DFT results

crystal, space group, functional, atomic volume [Å^3/atom], measured
tetragonal ReFeO5, No. 85, DFT (r2SCAN), 12.9, -
rhombohedral SnLiBr3, No. 161, r2SCAN+rVV10, 28.7, -
rhombohedral Ni6Co11Ca2, No. 166, DFT (r2SCAN), 12.6, -
Na2BaCdBi2, Pmc21, r2SCAN+rVV10, 32.4, -
orthorhombic AuLiB2S5, No. 20, DFT (r2SCAN), 21.6, -
CdTiO3, P21/c, DFT (r2SCAN), 11.9, CdTiO3 (Pna21): volume = 11.03 Å³/atom (diffraction)
tetragonal CuAgBr4, No. 84, r2SCAN+rVV10, 31.3, -
tetragonal CsAlCl4 (cesium aluminum chloride), No. 140, r2SCAN+rVV10, 33.5, CsAlCl4 (Pnma): volume = 32.35 Å³/atom (diffraction)
defect chalcopyrite zinc indium selenide, -, r2SCAN+rVV10, 26.8, volume = 26.60 Å³/atom (diffraction)
Rb2TlLuF6, P-1, hybrid DFT (HSE06), 21.0, -
orthorhombic Be3SeBr4, No. 24, DFT-PBE, 27.1, -
rhombohedral Sr7Br12, No. 148, HSEsol, 41.3, -
monoclinic Cs2SiSe4, No. 12, DFT (r2SCAN), 36.5, "volume = 35.12 Å³/atom (298 K, diffraction)"
Rb2CuGaBr6, Fm-3m, HSEsol, 27.8, -
tetragonal AuAgLa, No. 107, DFT (r2SCAN), 24.0, -
cubic Ir3LaB, No. 221, DFT-PBE, 16.0, -